DFT results

When AuSbTe2 (Amm2) is calculated with PET-MAD-S 1.6 (machine-learned potential) (remark: without LO-TO splitting), the highest zone-center phonon is 133 cm⁻¹.
We ran PBEsol on CoPtAs (P4/nmm) (remark: without LO-TO splitting) and found that its highest zone-center phonon is 312 cm⁻¹.
When BiO<sub>6</sub>PbSbSr (F-43m, no. 216) is calculated with AM05 (remark: without LO-TO splitting), the highest zone-center phonon is 718 cm⁻¹.
We ran PBEsol on Ni2Cu2Zn (R-3m) (remark: without LO-TO splitting) and found that its highest zone-center phonon is 286 cm⁻¹.
We ran PBEsol on Al<sub>2</sub>Cu<sub>3</sub>Ta (P6<sub>3</sub>/mmc, no. 194) (remark: without LO-TO splitting) and found that its highest zone-center phonon is 344 cm⁻¹.
We ran LDA on carbon ditelluride (P4<sub>2</sub>/mnm, no. 136) (remark: without LO-TO splitting) and found that its highest zone-center phonon is 1100 cm⁻¹.
We ran MACE-MPA-0 (machine-learned potential) on GaAl4PSb4 (R3m) (remark: without LO-TO splitting) and found that its highest zone-center phonon is 384 cm⁻¹.
When CIn<sub>2</sub>Pb (P6<sub>3</sub>/mmc, no. 194) is calculated with PET-OMAD-S (machine-learned potential) (remark: without LO-TO splitting), the highest zone-center phonon is 330 cm⁻¹.
We ran PBEsol on AlInPSb (P2<sub>1</sub>/m, no. 11) (remark: without LO-TO splitting) and found that its highest zone-center phonon is 372 cm⁻¹.
When CO2 (P42/mnm) (at 2 GPa) is calculated with LDA (remark: without LO-TO splitting), the highest zone-center phonon is 2393 cm⁻¹. In experiments on CO2 (alpha-CO2 (cubic), Pa-3), the highest zone-centre phonon is 2344 cm⁻¹ (film, 65 K, infrared transmission spectroscopy).
When LiSr2RuO6 (I4/m) is calculated with SevenNet-0 (machine-learned potential) (remark: without LO-TO splitting), the highest zone-center phonon is 713 cm⁻¹.
When Br<sub>4</sub>GeRb<sub>2</sub> (I4/mmm, no. 139) is calculated with PBEsol (remark: without LO-TO splitting), the highest zone-center phonon is 130 cm⁻¹.
When Co<sub>2</sub>Ir<sub>6</sub>Ni (Fmmm, no. 69) is calculated with PET-OMat-S (machine-learned potential) (remark: without LO-TO splitting), the highest zone-center phonon is 248 cm⁻¹.
We ran r2SCAN on CsLaSe<sub>2</sub> (R-3m, no. 166) (remark: without LO-TO splitting) and found that its highest zone-center phonon is 162 cm⁻¹.
We ran PET-OMat-S (machine-learned potential) on CaFeSn<sub>2</sub> (Cmcm, no. 63) (remark: without LO-TO splitting) and found that its highest zone-center phonon is 237 cm⁻¹.
We ran PBEsol on BiScCl6 (R-3) (remark: without LO-TO splitting) and found that its highest zone-center phonon is 303 cm⁻¹.
We ran EAM (force field) on TiNi3 (Fm-3m) (remark: without LO-TO splitting) and found that its highest zone-center phonon is 293 cm⁻¹.
When As<sub>4</sub>HgIn<sub>4</sub>Se (R3m, no. 160) is calculated with PET-OMat-S+D3(BJ) (machine-learned potential) (remark: without LO-TO splitting), the highest zone-center phonon is 218 cm⁻¹.
We ran N12 on zinc nitride (R-3c, no. 167) (remark: without LO-TO splitting) and found that its highest zone-center phonon is 530 cm⁻¹.
We ran PBEsol on ZnNiMn$_2$C (P4/mmm) (remark: without LO-TO splitting) and found that its highest zone-center phonon is 695 cm⁻¹.
We ran PBEsol on Ga<sub>4</sub>HfTi<sub>2</sub> (Immm, no. 71) (remark: without LO-TO splitting) and found that its highest zone-center phonon is 289 cm⁻¹.
When O<sub>6</sub>Sb<sub>2</sub>Te (Cmce, no. 64) is calculated with MACE-MPA-0+D3(BJ) (machine-learned potential) (remark: without LO-TO splitting), the highest zone-center phonon is 745 cm⁻¹.
We ran PET-OMat-S (machine-learned potential) on Al<sub>7</sub>Co<sub>5</sub>Cu<sub>2</sub> (Cmmm, no. 65) (remark: without LO-TO splitting) and found that its highest zone-center phonon is 361 cm⁻¹.
When Pb2Zn3SnS6 (P3m1) is calculated with PBEsol (remark: without LO-TO splitting), the highest zone-center phonon is 266 cm⁻¹.